Computed values

Task: estimate the r2SCAN+rVV10 result for monoclinic NiAu$_{4}$S$_{3}$ (space group #5).
Answer: largest local moment 1.22 μ_B, saturation magnetisation μ_0M_s 0.00 T, absolute DOS spin polarization at E$_{F}$ 0.00 % and energy of the lowest non-ferromagnetic order relative to the ferromagnetic state -101 meV per magnetic atom

Task: estimate the r2SCAN+rVV10 result for trigonal MnAl$_{3}$PS$_{4}$ (space group #156).
Answer: cell volume per atom 19.8 A^3/atom

Task: estimate the DFT (r2SCAN) result for MnPd8 (space group C2/m).
Answer: G 62 GPa and elastic modulus (E) 167 GPa

Task: estimate the r2SCAN+rVV10 result for trigonal RhZrTe$_{4}$ (space group #164).
Answer: density of states at the Fermi energy 0.56 per eV per atom

Task: estimate the r2SCAN+U result for cubic MnMo$_{2}$O$_{4}$ (space group #227) (remark: the magnetic order is undecided).
Answer: largest local moment 4.08 μ_B, saturation magnetisation μ_0M_s 0.00 T and energy of the lowest non-ferromagnetic order relative to the ferromagnetic state -138 meV per magnetic atom

Task: estimate the hybrid DFT (HSE06) result for orthorhombic Bi$_{2}$VO$_{5}$ (space group #60).
Answer: calculated E$_{g}$ 2.13 eV

Task: estimate the DFT-PBEsol result for Zr2VFe3 (space group P63/mmc).
Answer: E$_{form}$ -0.27 eV/atom

Q: What does DFT (r2SCAN) give for cubic Mg$_{6}$IrO$_{8}$ (space group #225) (remark: the magnetic order is undecided)?
A: The largest local moment is 0.50 μ_B, the saturation magnetisation μ_0M_s is 0.08 T, the absolute DOS spin polarization at E$_{F}$ is 100 % and the energy of the lowest non-ferromagnetic order relative to the ferromagnetic state is 2.1 meV per magnetic atom.

Q: What does r2SCAN+rVV10 give for triclinic Bi$_{2}$Sb$_{2}$TeSe$_{5}$ (space group #2)?
A: The ρ is 6.46 g/cm^3 and the cohesive energy E$_{c}$ is 2.98 eV/atom.

Q: What does DFT (r2SCAN) give for tetragonal NiPd$_{2}$(1 0 2) surface (space group #139)?
A: The E$_{surf}$ is 1.70 J/m^2.

Q: What does DFT (r2SCAN) give for Ca3SnO4 (space group P21/m)?
A: The calculated minimum direct band gap is 0.94 eV.

Experimentally, HoFe2Ge2 (I4/mmm) has a saturation moment per atom of 1.94 μB (along c, 2 K, SQUID magnetisation at 55 kOe).
Q: What does DFT (r2SCAN) give for HoFe2Ge2 (space group I4/mmm) (remark: 4f moments left out)?
A: The magnetic moment per atom is 1.05 μB/atom.

Task: estimate the hybrid DFT (HSE06) result for Be2B2O5 (space group C2).
Answer: calculated E$_{g}$ 7.95 eV

Task: estimate the r2SCAN+rVV10 result for orthorhombic HfGeAs$_{2}$ (space group #59) (spin-paired calculation).
Answer: E$_{form}$ -0.59 eV/atom

Q: What does DFT-PBEsol give for ScTiOsAu (space group P4/nmm)?
A: The G is 46 GPa and the elastic modulus (E) is 126 GPa.

Q: What does DFT (r2SCAN) give for hexagonal BaSrRuNbO$_{6}$(10-10) surface (space group #194)?
A: The workfunction is 3.40 eV.

Task: estimate the DD-r2SCANH with spin-orbit coupling result for CsBaBi (space group Pnma).
Answer: DD-r2SCANH minimum direct gap minus fundamental gap 0.00 eV

Q: What does DFT (r2SCAN) give for orthorhombic Ag$_{2}$Zn$_{3}$O$_{4}$ (space group #33)?
A: The magnetic moment per atom is 0.00 μB/atom.

Q: What does DFT (r2SCAN) give for tetragonal Co$_{2}$PdBi$_{2}$ (space group #139)?
A: The magnetic moment per atom is 0.69 μB/atom.

Q: What does hybrid DFT (HSE06) give for tetragonal Mn$_{2}$Si$_{3}$O$_{8}$ (space group #81)?
A: The calculated E$_{g}$ is 2.29 eV.

Q: What does DFT (r2SCAN) give for monoclinic Mg$_{3}$HfO$_{5}$ (space group #12)?
A: The E$_{form}$ is -3.14 eV/atom.

Task: estimate the r2SCAN+U result for Y2Mg2O5 (space group P-1) (no spin).
Answer: ρ 4.54 g/cm^3

Task: estimate the hybrid DFT (HSE06) result for Ra2BaIrO6 (space group R-3).
Answer: calculated E$_{g}$ 2.12 eV

Task: estimate the r2SCAN+rVV10 result for monoclinic B$_{24}$C$_{3}$O$_{2}$ (space group #8).
Answer: energy relative to the most stable decomposition products 14 meV per atom